Computed values

We ran r2SCAN+rVV10 on the (100) surface of sulvanite Cu3NbTe4 (space group P-43m) (remark: may be polar) and found that its E_surf is 0.68 J m-2.
We ran r²SCAN on the (111) surface of tetragonal MnFeGa2 (space group P4/mmm) (remark: on (111), C next to Fe and Mn, H to Fe, Ga and Mn) and found that its E_FS(CH4 dissociation, adjacent fragments, r²SCAN) is 0.74 eV.
We ran r²SCAN on rhombohedral PtAlO2 (space group R-3m) and found that its shear modulus G is 123 GPa and its Young's modulus E is 315 GPa.
We ran HSE06 on AgZn2BO4 (space group I-42m) and found that its lowest E_f (antisite pair) is 1.05 eV.
When orthorhombic Ti3CO2 (space group Fddd) (slab: large) is calculated with RPBE, the F adsorption energy (RPBE) is -2.047 eV.
When the (001) surface of orthorhombic Sc2Te3 (space group Fddd) is calculated with r2SCAN+rVV10, the E_surf is 0.50 J m-2.
When Hf2AuSb3 (space group P-4m2) is calculated with r²SCAN, the mass density is 11.22 g/cc, the cohesion energy is 4.44 eV/atom and the density of states at the Fermi energy is 0.47 per eV per atom.
When the (010) surface of orthorhombic RbNdZnSe3 (space group Cmcm) is calculated with r²SCAN (remark: 4f levels left out), the valence band maximum below the vacuum level is 3.59 eV.
When orthorhombic NaCuHfSe3 (space group Pnma) is calculated with HSE06, the computed E_g^dir is 1.13 eV. When NaCuHfSe3 (P21/m) is measured, the band gap is 1.3 eV (powder, diffuse reflectance).
We ran r²SCAN on BaZn2(PO4)2 (space group P21/c) and found that its net spin moment is 0.00 μ_B/atom.
When the (001) surface of C2N2 (space group Pbca) is calculated with the study of adsorption in HSE06 (starting from r2SCAN+rVV10's structures), the E_ads of CO (HSE06) is -0.02 eV.
We ran r²SCAN on hexagonal MgZr4C3 (space group P63/mmc) and found that its mass density is 5.45 g/cc, its energy relative to competing phases is 28 meV per atom, its cohesion energy is 6.70 eV/atom and its density of states at the Fermi energy is 0.32 per eV per atom.